Computed values

compound  symmetry  case  functional  mean atomic volume [A^3/atom]  experiment
211 MAX phase Zr₂AlC  -  -  PBE  17.4  -
HfW3C2N2  Pmm2  -  PBEsol  10.6  -
SnPbO₃  Amm2, No. 38  (001)-plane biaxial strain: -2.4%  LDA  12.9  unstrained SnPbO3 (Fd-3m): volume = 15.39 Å³/atom (diffraction)
Al₄NPSb₂  R3m, No. 160  under 2 GPa  PET-OMat-S (machine-learned potential)  21.6  -
SiTi  Fm3̄m, No. 225  (001)-plane biaxial strain: -1%  PBEsol  15.8  -
3R-WSe₂  -  under 2 GPa  GFN1-xTB (tight binding)  18.1  WSe2 (P63/mmc) at ambient pressure: volume = 20.15 Å³/atom (diffraction)
ordered Sn₀.₅Ge₀.₅  P6₃/mmc, No. 194  -  r2SCAN  24.2  -
TiP-type ZrAs  P6₃/mmc, No. 194  -  r2SCAN  20.5  volume = 20.16 Å³/atom (diffraction)